DFT results

Formula  Space group  System  Functional  Remark  Result  expt.
ordered In0.25Ga0.75Se  No. 8  +1.6% biaxial strain in the (100) plane  r²SCAN+D3(BJ)  -  unit-cell edge length a 16.31 Å; cell length b 3.876 Å; c 6.729 Å; crystal density 5.047 g/cm³; average nearest-neighbor distance ⟨dNN⟩ 2.487 Å; shortest Ga–X distance (X in the first shell) 2.454 Å  -
GdAl3B4O12  No. 155  -  PBE+U  -  unit-cell edge length a 9.385 Å; c 7.342 Å  a = 9.301, c = 7.257 Å (diffraction)
cubic lanthanum dihydride  -  -  DFT (PBEsol)  -  unit-cell edge length a 5.595 Å; crystal density 5.343 g/cm³; average nearest-neighbor distance ⟨dNN⟩ 2.423 Å; shortest H–X distance (X in the first shell) 2.423 Å; longest H bond length in the first coordination shell 2.423 Å  a = 5.658 Å (diffraction), density 5.14 g/cm³ (fcc)
Ni3Pd3Al2  No. 160  at 20 GPa  DFT (PBEsol)  -  unit-cell edge length a 4.040 Å; c 19.90 Å; crystal density 9.727 g/cm³; average nearest-neighbor distance ⟨dNN⟩ 2.413 Å; ⟨d⟩ from the Pd site to its 14 NNs 2.653 Å  -
ordered In0.75Ga0.25Se  No. 156  -  PBE+D3(BJ)  -  unit-cell edge length a 3.962 Å; c 16.60 Å; crystal density 5.372 g/cm³; average nearest-neighbor distance ⟨dNN⟩ 2.616 Å; shortest In–X distance (X in the first shell) 2.627 Å; longest In bond length in the first coordination shell 2.789 Å  -
Al3B5N8  No. 25  at 6 GPa  rev-vdW-DF2  -  unit-cell edge length a 2.690 Å; cell length b 5.676 Å; c 9.667 Å; crystal density 2.779 g/cm³; average nearest-neighbor distance ⟨dNN⟩ 1.520 Å; shortest N–X distance (X in the first shell) 1.378 Å  -
HfNiSi2  No. 51  at 3 GPa  DFT (PBE)  -  unit-cell edge length a 7.143 Å; cell length b 3.546 Å; c 4.713 Å; crystal density 8.163 g/cm³; average nearest-neighbor distance ⟨dNN⟩ 2.440 Å; shortest Si–X distance (X in the first shell) 2.308 Å  -
wolframite-type scandium tantalate  No. 13  -1.5% uniaxial strain along [100]  DFT (PBE)  -  unit-cell edge length a 4.760 Å; cell length b 5.787 Å; c 5.175 Å; crystal density 6.754 g/cm³; average nearest-neighbor distance ⟨dNN⟩ 1.967 Å; shortest Sc–X distance (X in the first shell) 2.087 Å  -
Ru3Rh  P-6m2  -1.5% biaxial strain in the (0001) plane  DFT (PBE)  -  unit-cell edge length a 2.682 Å; c 8.708 Å; crystal density 12.44 g/cm³; average nearest-neighbor distance ⟨dNN⟩ 2.644 Å; shortest Rh–X distance (X in the first shell) 2.682 Å; longest Rh bond length in the first coordination shell 2.712 Å  -
TaAg3  No. 221  -3% uniaxial strain along [111]  DFT (PBE)  -  unit-cell edge length a 4.154 Å; crystal density 11.70 g/cm³; average nearest-neighbor distance ⟨dNN⟩ 2.897 Å; shortest Ag–X distance (X in the first shell) 2.897 Å; longest Ag bond length in the first coordination shell 2.978 Å; ⟨ε⊥⟩ 1.139 %  -
Sn3S4Se2  No. 8  -0.75% biaxial strain in the (001) plane  PBE+D3(BJ)  -  unit-cell edge length a 19.19 Å; cell length b 3.699 Å; c 5.926 Å; crystal density 5.071 g/cm³; average nearest-neighbor distance ⟨dNN⟩ 2.607 Å; shortest Se–X distance (X in the first shell) 2.681 Å  -
KCrAs2O7  No. 5  -4.5% biaxial strain in the (001) plane  DFT (PBEsol)  doubtful: the cells may differ in a second way, such as a distortion that only some of them made, so their differences needn't come from the stated change  unit-cell edge length a 7.398 Å; c 8.087 Å; crystal density 3.111 g/cm³; average nearest-neighbor distance ⟨dNN⟩ 1.816 Å; shortest O–X distance (X in the first shell) 1.694 Å; longest O bond length in the first coordination shell 1.783 Å  -
tetragonal barium peroxide  -  +1.5% uniaxial strain along [110]  DFT (PBEsol)  -  unit-cell edge length a 3.826 Å; c 6.803 Å; crystal density 5.647 g/cm³; average nearest-neighbor distance ⟨dNN⟩ 1.875 Å; shortest Ba–X distance (X in the first shell) 2.660 Å; longest Ba bond length in the first coordination shell 2.829 Å  unstrained BaO2 (C11, I4/mmm): a = 3.79 Å; unstrained BaO2 (tetragonal, I4/mmm): density 5.43 g/cm³
Pb3Si3C4Ge2  No. 156  at 20 GPa  DFT (PBE)  -  unit-cell edge length a 3.222 Å; c 20.16 Å; crystal density 8.238 g/cm³; average nearest-neighbor distance ⟨dNN⟩ 2.080 Å; ⟨d⟩ from the Pb site to its 4 NNs 2.433 Å  -
ordered CuInS0.5Se1.5  No. 5  -  DFT-LDA  -  unit-cell edge length a 12.67 Å; cell length b 5.635 Å; c 5.646 Å; crystal density 5.753 g/cm³; average nearest-neighbor distance ⟨dNN⟩ 2.351 Å; lattice angle β of the conventional cell 116.4 °  -
CoAuCu2Sn4  No. 156  at 1.5 GPa  DFT (PBE)  -  unit-cell edge length a 4.107 Å; c 10.58 Å; crystal density 9.215 g/cm³; average nearest-neighbor distance ⟨dNN⟩ 2.616 Å; shortest Co–X distance (X in the first shell) 2.515 Å; longest Co bond length in the first coordination shell 2.694 Å  -